Simulation summary

- cubic Fe4 Hf1 Pd1 in No. 216: HSE06 hybrid DFT energy of formation -0.18 eV/atom
- tetragonal ordered Cd$_{0.6}$Zn$_{0.4}$S$_{0.6}$Te$_{0.4}$ in No. 119: vdW-DF3-opt1 energy of formation -0.56 eV/atom
- hexagonal B4 Ca1 Nb1 in No. 191: PET-OMat-S (machine-learned potential) energy of formation -0.52 eV/atom
- IrSBr in Pmmn: r2SCAN+D3(BJ) energy of formation -0.57 eV/atom
- tetragonal Si1 Zr2 in No. 129: DFT (PBEsol) energy of formation -0.73 eV/atom; vs measured: Si1 Zr2 (CuAl2 type, I4/mcm): formation enthalpy -50 kcal/mol (298 K)
- Ru7Cu in Fm-3m: MACE-MPA-0 (machine-learned potential) energy of formation 0.26 eV/atom
- tetragonal ordered Ti$_5$Zn$_4$Al$_{0.5}$Ga$_{0.5}$ in No. 139: HSE06 hybrid DFT energy of formation -0.22 eV/atom
- rhombohedral Ca1 La1 P1 S1 in No. 166: DFT (PBEsol) energy of formation -1.61 eV/atom
- orthorhombic Au4 In1 Sb1 Sn2 in No. 25: HSE06 hybrid DFT energy of formation -0.09 eV/atom
- cubic Cs2 F6 Na1 Rh1 in No. 225: HSE06 hybrid DFT energy of formation -2.57 eV/atom
- Sr2UPbO6 in Fm-3m: r2SCAN meta-GGA energy of formation -2.68 eV/atom
- tetragonal Au2 Ba1 O2 in No. 141: r2SCAN meta-GGA energy of formation -1.31 eV/atom
- ZrTaN2 in Pmma: TM energy of formation -1.46 eV/atom
- orthorhombic ordered Hf$_{1.5}$Ti$_{0.5}$Ni$_3$ in No. 38: r2SCAN meta-GGA energy of formation -0.43 eV/atom
- trigonal BaSi2 in P-3m1: SG4 energy of formation -0.45 eV/atom; vs measured: BaSi2 (Pnma): formation enthalpy -140 kJ/mol (powder, Knudsen effusion vapour pressures)
- tetragonal O5 V4 in No. 87: r2SCAN meta-GGA energy of formation -2.40 eV/atom
- tetragonal Cr1 Cu1 Ga2 Ir2 Zr2 in No. 115: r2SCAN meta-GGA (remark: doubtful: it includes the strain energy of another functional's geometry) energy of formation -0.58 eV/atom
- tetragonal Ag1 P1 Pd5 in No. 123: DFT-LDA energy of formation -0.32 eV/atom
- cubic Ga2 N1 Sc6 in No. 225: HSE06 hybrid DFT energy of formation -0.82 eV/atom
- Nb3VS10 in Pm: rev-vdW-DF2 energy of formation -0.80 eV/atom
- tetragonal As1 La1 Pt1 in No. 109: DFT (PBEsol) energy of formation -1.28 eV/atom
- hexagonal Ir1 Ru9 in No. 187: PET-OMat-S (machine-learned potential) energy of formation -0.01 eV/atom
- tetragonal P5 Ti4 in No. 87: optB88-vdW (remark: doubtful: it includes the strain energy of another functional's geometry) energy of formation -0.97 eV/atom
- tetragonal Er1 F8 Li2 Yb1 in No. 82: SevenNet-0 (machine-learned potential) energy of formation -3.39 eV/atom
- monoclinic Au2 Li1 Mg1 Sc8 Zn4 in No. 10: N12 (remark: doubtful: it includes the strain energy of another functional's geometry) energy of formation -0.31 eV/atom
- hexagonal Ga1 Ir1 Ti1 in No. 194: MS-B86bl energy of formation -0.74 eV/atom
- monoclinic ordered PbHg$_{0.5}$Zn$_{0.5}$Se$_2$ in No. 6: r2SCAN meta-GGA energy of formation -0.50 eV/atom
- tetragonal Co2 Cu2 Mo1 Ta3 in No. 99: SevenNet-l3i5 (machine-learned potential) energy of formation -0.01 eV/atom
- tetragonal Cs1 Nb1 O3 in No. 99: SCAN+rVV10 energy of formation -2.79 eV/atom
- monoclinic Cl6 Mg1 Mn2 in No. 12: r2SCAN meta-GGA (remark: not the ground state; doubtful: it includes the strain energy of another functional's geometry) energy of formation -1.81 eV/atom
- triclinic Ag3 Au1 Sb4 Te4 in No. 2, P$\bar{1}$-type order, 50% pairs of dissimilar atoms: PET-OMat-S (machine-learned potential) energy of formation -0.04 eV/atom
- monoclinic Br4 Cs2 F2 Pb1 in No. 12: DFT (PBEsol) energy of formation -1.65 eV/atom